First-principles data

NaLiSe2 (P-3m1, No. 164) by PET-OMAD-S+D3(BJ) (machine-learned potential) => volume 20 Å³ per atom
TiMo2SnS8 (C2/m, No. 12), +1.6% biaxial strain in the (001) plane by GFN1-xTB (tight binding) => volume 20 Å³ per atom
HfF2I2 (Cmmm, No. 65), -0.8% uniaxial strain along [100] by PBE+D3(BJ) => volume 31 Å³ per atom
BeSc2P2S (P-6m2, No. 187), at 3 GPa by r²SCAN => volume 20 Å³ per atom
BN (F-43m), +2% biaxial strain in the (001) plane by r²SCAN => volume 6 Å³ per atom; vs observed: unstrained BN (F-43m): volume 5.91 Å³/atom (diffraction)
AlVSe4 (I-4) by PET-OMat-S (machine-learned potential) => volume 28 Å³ per atom
TiSiC2 (P63mc, No. 186), +3% biaxial strain in the (0001) plane by GGA-PBEsol => volume 12 Å³ per atom
LiMoSO (R3m) by MACE-MPA-0 (machine-learned potential) => volume 15 Å³ per atom
Tl2Y2S3O (Pm, No. 6), +2% biaxial strain in the (001) plane by PET-MAD-S 1.6 (machine-learned potential) => volume 25 Å³ per atom
LaNdH6 (R-3m) by PET-OMat-S (machine-learned potential) => volume 10 Å³ per atom
hexagonal caesium magnesium chloride (P63/mmc, No. 194) by LDA => volume 25 Å³ per atom
Pd4GeTi (P-6m2, No. 187), at 6 GPa by AM05 => volume 14 Å³ per atom
Ni2MgGe (Fm-3m, No. 225) by GGA-PBE => volume 13 Å³ per atom
C14 HfFe2 (P63/mmc, No. 194), +2.25% uniaxial strain along [0001] by GGA-PBE => volume 14 Å³ per atom
PbCd3S2Se2 (Cm, No. 8), +2% biaxial strain in the (100) plane by GGA-PBEsol => volume 29 Å³ per atom
WCr3N4 (P-6m2, No. 187), -2.4% biaxial strain in the (11-20) plane by SevenNet-0 (machine-learned potential) => volume 9 Å³ per atom